DFT results

| Formula | Symmetry | System | Method | V/N [A^3/atom] | experiment |
|---|---|---|---|---|---|
| rhombohedral NaTi2Ni6O13 | R-3 | - | PBE+U | 11 | - |
| monoclinic Ta2H | C2/m | - | DFT-PBE | 13 | - |
| antifluorite Na2Se | Fm-3m | -1% biaxial strain in the (110) plane | DFT (LDA) | 24 | unstrained Na2Se (Fm-3m): volume 26.31 Å³/atom (diffraction) |
| orthorhombic ZrTi3O8 | C222 | [001] axis strained uniaxially by +1.5% | GFN1-xTB (tight binding) | 11 | - |
| monoclinic SnGe4SiN8 | C2/m | biaxially strained by +2.4% in the (010) plane | DFT-PBE | 11 | - |
| monoclinic In2Si2O7 | C2/m | - | DFT-r2SCAN | 12 | volume 11.89 Å³/atom (300 K, diffraction) |
| fcc Sb | Fm-3m | - | MACE-MPA-0 (machine-learned potential) | 27 | volume 24.49 Å³/atom (diffraction) |
| monoclinic Ni4GeSi3 | Pm | - | DFT (LDA) | 12 | - |
| CSi7 | Pmm2 | - | SevenNet-l3i5 (machine-learned potential) | 18 | - |
| GaBAsSb | R3m | - | PET-OMat-S (machine-learned potential) | 21 | - |
| Cs2PdAs2 | Cmcm | - | PET-OMat-S (machine-learned potential) | 36 | - |
| KLiTa2O6 | R3 | -0.75% biaxial strain in the (0001) plane | SevenNet-l3i5 (machine-learned potential) | 13 | - |
| trigonal Zn2HgSTe2 | P3m1 | - | DFT-r2SCAN | 28 | - |
| tetragonal LaZnSbS | P4/nmm | biaxially strained by -4.5% in the (100) plane | DFT-PBE | 25 | - |
| delta-HAlO2 | Pmn2_1 | - | DFT-PBEsol | 7 | volume 7.05 Å³/atom (diffraction) |
| trigonal Mn17Ag3Sn3Sb3 | P31m | - | DFT-PBE | 16 | - |
| trigonal MgGeN2 | P3m1 | - | DFT (LDA) | 12 | - |
| monoclinic Na | C2/m | - | EAM (force field) | 43 | Na (Im-3m): volume 39.49 Å³/atom (293 K, diffraction) |
| Na2AlBC2 | P-6m2 | - | RPBE | 13 | - |
| cubic PdNiSi | F-43m | - | DFT-PBE | 15 | - |
| orthorhombic Mg5ZnSe6 | Cmmm | - | DFT-r2SCAN | 20 | - |
| SnSi4CGe4 | Imm2 | - | GFN1-xTB (tight binding) | 21 | - |
| ZrTe2 | P-3m1 | +1% biaxial strain in the (0001) plane | DFT (LDA) | 29 | - |
| orthorhombic VSnS4 | Cmmm | - | DFT-PBEsol | 20 | - |
| trigonal Sn2S3Se | P3m1 | under 0.5 GPa | PET-OMAD-S+D3(BJ) (machine-learned potential) | 21 | - |
| orthorhombic PtNiGe2 | Pmc2_1 | [001] axis strained uniaxially by -3% | DFT-PBE | 15 | - |
| rhombohedral PbCdSeTe | R3m | under 4.5 GPa | DFT-PBEsol | 26 | - |
| orthorhombic In2AlAs2Sb | Imm2 | - | DFT-PBEsol | 28 | - |
| orthorhombic W2MoSi6 | C222 | biaxially strained by +1.5% in the (001) plane | DFT (LDA) | 13 | - |
| monoclinic AgAu3Cu2Sn2 | Pm | biaxially strained by +3% in the (001) plane | DFT-PBE | 19 | - |
| InBNAs | P-6m2 | - | PBE+D3(BJ) | 18 | - |
| tetragonal NaLiB2O4 | I-4 | under 3 GPa | PET-MAD-S 1.6 (machine-learned potential) | 8 | - |